{"compound": "V₃W₅", "space_group": "Im-3m", "system": "+0.75% (110) biaxial strain", "method": "HSE06", "mean atomic volume [Å3/atom]": 15}
{"compound": "TiMoSi₂C₄", "space_group": "P3m1", "system": "under 12 GPa", "method": "vdW-DF2", "mean atomic volume [Å3/atom]": 12}
{"compound": "MgPb₂I₆", "space_group": "C2/m", "system": "-1.5% uniaxial deformation along [010]", "method": "optB88-vdW", "mean atomic volume [Å3/atom]": 41}
{"compound": "SrSc₂HfO₆", "space_group": "P-3m1", "method": "PET-OMAD-S (machine-learned potential)", "mean atomic volume [Å3/atom]": 13}
{"compound": "KLi₂AsS₄", "space_group": "I-42m", "method": "r2SCANh", "mean atomic volume [Å3/atom]": 22}
{"compound": "Mg₂ZnC₃N₆", "space_group": "C2/m", "system": "under 16 GPa", "method": "N12", "mean atomic volume [Å3/atom]": 9}
{"compound": "Nb4ZnAlN2", "space_group": "P-6m2", "method": "HSEsol", "mean atomic volume [Å3/atom]": 14}
{"compound": "BiSBr", "space_group": "P3m1", "method": "rVV10", "mean atomic volume [Å3/atom]": 30, "experimental value": "BiSBr (Pnma): volume 26.00 Å³/atom (diffraction)"}